formula & symmetry & experimental value & functional & result \\
\hline
rhombohedral InKBr₃ & R3̄ & - & SevenNet-l3i5 (machine-learned potential) & bulk modulus B 15 GPa \\
monoclinic germanium & C2/m & Ge (Fd-3m): volume 22.64 Å³/atom (298 K, diffraction) & Tersoff (force field) & V/N 24 Å^3/atom \\